Computed values

According to GW (G0W0 from PBE), cubic ZrO2 (Fm-3m) (at 6 GPa) has a theoretical band-gap energy of 4.79 eV. As measured, ZrO2 (cubic, Fm-3m) at ambient pressure has a band gap of 5.7 eV.
At the PBE+U level, KFeZrF7 (Cmcm) shows a volume of 15.1 Å³ per atom.
According to LAK, rhombohedral ordered Al₀.₆Ga₀.₄Sb₀.₆As₀.₄ (R3m, No. 160) has a volume of 27.9 Å³ per atom.
According to PW91, a two-dimensional structure of PbSnSSe (+0.75% equibiaxial in-plane strain) (remark: doubtful) has an electron affinity of 3.40 eV.
At the PBE level, rhombohedral ZnCaPI (R3m, No. 160) shows an elastic tensor component C11 of 88.33 GPa, an elastic tensor component C12 of 20.06 GPa, an elastic tensor component C13 of 0.12 GPa, an elastic tensor component C33 of 4.52 GPa and an elastic tensor component C44 of -0.06 GPa.
At the GW (G0W0 from PBEsol) level, ε-indium sulfide shows a theoretical band-gap energy of 1.14 eV. In the lab, In2S3 (β, I41/amd) shows a band gap of 2.0 eV (direct).
At the PBE level, a two-dimensional structure of ordered W₀.₅Mo₀.₅Te₂ (+0.8% equibiaxial in-plane strain) shows an electron affinity of 3.83 eV.
At the PET-OMat-S (machine-learned potential) level, orthorhombic ordered GaP₀.₂₅As₀.₇₅ (Amm2, No. 38) (fixed In₄PAs₃ cell) shows a lowest q = 0 optical phonon frequency ν_opt (minus sign if imaginary) of 65.87 1/cm.
According to MACE-MPA-0 (machine-learned potential), L10 PdPt (P4/mmm, No. 123) (-1.5% (001) biaxial strain) (remark: without LO-TO splitting) has a highest optical phonon frequency at Γ of 191 1/cm.
At the PW91 level, L12 FeNi₃ shows a theoretical band-gap energy of 0.00 eV.
According to PET-MAD-S 1.6+D3(BJ) (machine-learned potential), tetragonal HfSi₄C₅ (I4̄m2, No. 119) (remark: doubtful: the cell is unstable against strain in DFT) has a Hill shear modulus of 73.45 GPa, a Hill Young's modulus EH of 196.3 GPa, an elastic tensor component C11 of 439.6 GPa, an elastic tensor component C12 of 28.79 GPa, an elastic tensor component C13 of 132.2 GPa and an elastic tensor component C33 of 331.3 GPa.
At the optB88-vdW level, rhombohedral HgSnAsBi (R3m, No. 160) (at p = 4 GPa) shows a volume of 32.1 Å³ per atom.
According to PBEsol, tetragonal WTaC₂ (P4/mmm, No. 123) (remark: without LO-TO splitting) has a highest optical phonon frequency at Γ of 624 1/cm.
According to PBEsol, monoclinic MoFeSi₂ (P2₁, No. 4) (ε_biax = +2% in the (001) plane, all other strains zero) has a density of states within about 0.2 eV of the Fermi energy of 0.806 states/eV per atom, an electron spin polarization in an energy window around EF of 3.75 %, a maximum spin magnetic moment on a single atom of 0.533 Bohr magnetons, an energy relative to the unstrained structure of 14.32 meV atom⁻¹ and an avg. in-plane stress (+ = tension) of 8.856 GPa.
At the PBE level, Sn2GeSiO8 (Cmm2) (+1.5% biaxial strain in the (010) plane) shows a volume of 10.9 Å³ per atom.
At the PET-OMAD-S (machine-learned potential) level, orthorhombic Ba₂Ge (Pnma, No. 62) shows a volume of 36.8 Å³ per atom. Measurements on it find a volume of 38.42 Å³/atom (diffraction).
At the PBE level, tetragonal ordered BaZr₀.₅Ti₀.₅O₃ (P4/mmm, No. 123) ([110] axis strained uniaxially by -1%) shows a theoretical smallest direct gap of 2.340 eV.
According to PBE+D3(BJ), zincblende indium phosphide (F4̄3m, No. 216) (+2% axial strain along [111] at fixed cross-section) has an electron effective mass of 0.04 m_e. In the lab, unstrained InP (F-43m) shows an electron mass of 0.08 m_e (300 K).
At the GFN1-xTB (tight binding) level, rhombohedral ordered Si₀.₅Ge₀.₅ (R3m, No. 160) (ε_biax = +1% in the (0001) plane, all other strains zero) shows a lowest q = 0 optical phonon frequency ν_opt (minus sign if imaginary) of 73.75 1/cm.
According to PBE+rVV10L, orthorhombic phosphorus pentaselenide (Fdd2, No. 43) (+2.4% (100) biaxial strain) has a reciprocal of the direction-averaged inverse hole effective mass of 0.718 m_e.
At the r²SCAN+D4 level, a sheet of Al2SeS (+6% biaxial strain in its plane) shows an ionization potential (IP) of 5.97 eV.
At the WC level, hexagonal AlCu₃ (P6₃/mmc, No. 194) (remark: doubtful: it includes the strain energy of another functional's geometry) shows an E − E(Pmmm) of -50.54 meV atom⁻¹.
According to PET-MAD-S 1.6+D3(BJ) (machine-learned potential), rhombohedral ordered CdSe₀.₅Te₀.₅ (R3m, No. 160) (ε_biax = +2% in the (0001) plane, all other strains zero) has a lowest q = 0 optical phonon frequency ν_opt (minus sign if imaginary) of 27.85 1/cm.
According to PBEsol, rhombohedral Co₉MoTa₂ (R3m, No. 160) has a density of states within about 0.4 eV of the Fermi energy of 0.982 states/eV per atom.